{"compound": "Al5Ir4Nb", "space_group": "P4/mmm", "system": "germanium on the aluminum site (site 3 of 3), substituted fraction x = 1/20", "method": "PET-OMat-S (machine-learned potential)", "ΔE_sub [eV]": 2.35}
{"compound": "Ag2CdSiS4", "space_group": "Pmn21", "method": "EV93", "computed widest band gap in the vicinity of the Fermi level [eV]": 1.711, "computed E_LUMO − E_HOMO [eV]": 1.711, "measured": "band gap = 2.56 eV (powder, diffuse reflectance)"}
{"compound": "Zr3Pd4Sb4", "space_group": "P1", "system": "neutral Zr vacancy (8-fold site), 33-atom cell", "method": "DFT-r2SCAN", "D(E) averaged from about 0.4 eV below to about 0.4 eV above E_F [states/eV per atom]": 0.436}
{"compound": "ZnAgAu2", "space_group": "P4/mmm", "method": "PET-MAD-S 1.6 (machine-learned potential)", "G_Hill [GPa]": 21.60, "Hill Young's modulus E_H [GPa]": 60.70, "elastic stiffness constant C11 [GPa]": 119.9, "elastic stiffness constant C12 [GPa]": 96.94, "elastic stiffness constant C13 [GPa]": 99.85, "elastic stiffness constant C33 [GPa]": 123.0}
{"compound": "Nb9Ta", "space_group": "P4/mmm", "system": "(101) face, thickness t = 12.8 Å", "method": "r2SCAN+D3(BJ)", "D(E) averaged from about 0.2 eV below to about 0.2 eV above E_F [states/eV per atom]": 1.075}
{"compound": "CuSiO3", "space_group": "Pmma", "method": "rVV10", "remark": "not the ground state", "maximum site-projected spin moment [μB]": 0.665}
{"compound": "IrSb2", "space_group": "P21/c", "system": "(010) face, thickness t = 6.6 Å", "method": "DFT-r2SCAN", "electron affinity [eV]": 4.48}
{"compound": "Ni4Co4Fe", "space_group": "I4/mmm", "method": "DFT (LDA)", "net magnetization [Bohr magnetons per atom]": 1.27}
{"compound": "Al2Ga3PAs4", "space_group": "P1", "system": "tellurium on the arsenic site (site 4 of 4), substituted fraction x = 1/12", "method": "DFT-PBEsol", "ΔE_sub [eV]": 1.06}
{"compound": "In2Pd", "space_group": "Fm-3m", "system": "(111) face, thickness t = 18.3 Å", "method": "DFT (LDA)", "remark": "doubtful", "D(E) averaged from about 0.2 eV below to about 0.2 eV above E_F [states/eV per atom]": 0.410}
{"compound": "Au3AgSn3", "space_group": "R-3", "system": "Cd substituting for Ag, 1 in 4", "method": "DFT-HSE06", "D(E) averaged from about 0.4 eV below to about 0.4 eV above E_F [states/eV per atom]": 0.317}
{"compound": "SbP", "space_group": "P-1", "system": "sheet, 2 layers", "method": "HISS+SOC", "remark": "doubtful", "WF [eV]": 4.62}